Calculated properties

hybrid DFT (HSE06) predicts that AuNi₃SbSn₂ (#1) has a volume of 17.2 Å³/atom.

SevenNet-l3i5 (machine-learned potential) gives Mg₄Pd₇PtZr₄ (#8) a volume of 18.3 Å³/atom.

PET-OMAD-S (machine-learned potential) predicts that Pd₇Ti (#139) has a volume of 14.5 Å³/atom.

rev-vdW-DF2 predicts that ordered Hf₀.₅Ti₀.₅Se₂ (#12) has a volume of 23.2 Å³/atom.

Stillinger-Weber (force field) predicts that ordered Cd₀.₂₅Zn₀.₇₅S₀.₇₅Te₀.₂₅ (#8) has a volume of 23.1 Å³/atom.

DFT (PBEsol) gives Cu₂InSi (#11) a volume of 15.3 Å³/atom.

DFT (PBEsol) gives trivanadium tetrasulfide (V₃S₄) (#12) a volume of 14.6 Å³/atom. Measurements on it find a volume of 15.62 Å³/atom (diffraction).

DFT (r2SCAN) predicts that KNaPdS₂ (#36) has a volume of 22.3 Å³/atom.

SevenNet-l3i5+D3(BJ) (machine-learned potential) gives F₁₈Li₆SiSn₂ (#143) a volume of 11.1 Å³/atom.

r2SCAN+rVV10 gives MnS₄Ti (#12) a volume of 18.8 Å³/atom.

DFT (r2SCAN) gives Ti4SiN2 (Cmcm) a volume of 12.1 Å³/atom.

hybrid DFT (HSE06) predicts that CrRhV₄ (#10) has a volume of 12.7 Å³/atom.